DFT results

Ba$_{2}$CaWO$_{6}$ (space group Fm-3m) | DFT-LDA | calculated band gap 2.74 eV; vs lab value: Ba2CaWO6 (I4/m): band gap 3.6 eV (powder, diffuse reflectance)
Co$_{2}$GaAl, (110) thin film, about 8 Å thick, with manganese in place of the outermost aluminum | DFT (r2SCAN) | magnetic moment 0.88 μB per atom